DFT results

At the r2SCAN level, Mg3NiO4 (Cmmm) shows a calculated maximum gap around the Fermi energy of 2.691 eV and a calculated energy gap between occupied and unoccupied states of 2.691 eV.
According to PBEsol, a (10-11)-oriented surface of RuCo6 (R-3) (thickness t = 12.4 Å) has an E_vac − EF of 4.5 eV.
At the r²SCAN0 level, a strontium dopant on a cesium site in CsKPdH4 (I-4m2) (1/4 substitution) (remark: doubtful) shows a total magnetization of the cell of 0.250 Bohr magnetons and a maximum local spin moment of 0.016 Bohr magnetons.
According to HSE06, a (100)-oriented surface of Cr2MnZnF8 (C2/m) (thickness t = 6.8 Å) (remark: not the ground state) has a maximum local spin moment of 4.333 Bohr magnetons.
As measured, Cd0.6Mg0.4Te (alloy, F-43m) has a band gap of 2.35 eV (film, 5 K). According to HSE03, the (100) surface of Mg2Cd3Te5 (C2) (5.1 Å film) has a calculated Eg (direct) of 2.161 eV.
At the DSH level, N substituting for O (site 3 of 3) in BeV2O6 (C2) (2.78% N) shows a calculated maximum gap around the Fermi energy of 3.871 eV, a calculated energy gap between occupied and unoccupied states of 3.871 eV, a total magnetization of the cell of 1 Bohr magnetons and a maximum local spin moment of 0.750 Bohr magnetons.
According to r2SCAN, a (010)-oriented surface of ordered PbS0.2Te0.8 (C2/m) (thickness t = 9.0 Å) has an ionization potential (IP) of 4.8 eV.
According to HSE06, a neutral cadmium antisite on the zinc site in Cd2Hg3ZnS6 (P3m1) (48-atom supercell) has a calculated maximum gap around the Fermi energy of 1.146 eV and a calculated energy gap between occupied and unoccupied states of 1.146 eV.
At the HSE06 level, HfTiZr2O2 (Pm) shows a compression modulus of 184 GPa.
According to HSE06, Ba4SiGeO8 (Pm) has an average distance d_avg from Si to the 4 nearest atoms of 1.639 Å and an average distance d_avg from Ge to the 4 nearest atoms of 1.755 Å.
At the HSE06 level, La2IrGe3 (Fmmm) shows an electronic density of states near the Fermi level (within about 0.4 eV) of 0.319 states/eV per atom.
According to SevenNet-l3i5 (machine-learned potential), NaAcPb2SeS3 (Imm2) has an ω_max(Γ) of the simulation cell of 214.6 cm⁻¹ and a mixing enthalpy with respect to I-4m2 NaAcPb2S4 and I-4m2 NaAcPb2Se4 of 12.93 meV/atom.
According to HSE06, a (10-10) slab of Fe2Ge (with a thickness of about 11 Å) (remark: doubtful) has an E_vac − EF of 4.5 eV.
At the PBEsol level, the (001) surface of CoGe (Pnma) (12.1 Å film) shows an electronic density of states near the Fermi level (within about 0.2 eV) of 0.784 states/eV per atom.
According to v2-sregTM, a neutral Pd vacancy in Ba3Pd4Au4 (I-42m) (33-atom cell) (remark: doubtful: the average over energy may be far from the value at the Fermi level itself, and can even change the other way) has an electronic density of states near the Fermi level (within about 0.4 eV) of 0.237 states/eV per atom.
According to B3PW91, BaEuH2Cl2 (Imma) (remark: doubtful: it includes the strain energy of another functional's geometry) has a mixing enthalpy with respect to P4/nmm EuHCl and P4/nmm BaHCl of 12.96 meV/atom.